Yb2Cu(SO4)2(TeO3)2 (P-1): theory against experiment

Volume. Calculations give 14.12 Å³/atom with DFT-r2SCAN and 14.14 Å³/atom with r2SCAN+U. In the lab it is 13.93 Å³/atom (100 K, diffraction).